Calculated properties

monoclinic ZrO2
functional: PBE0@PBE
calculated lowest direct band-gap energy E_dir: 6.368 eV
observed: smallest direct gap 5.3 eV (monoclinic, electron energy loss spectroscopy)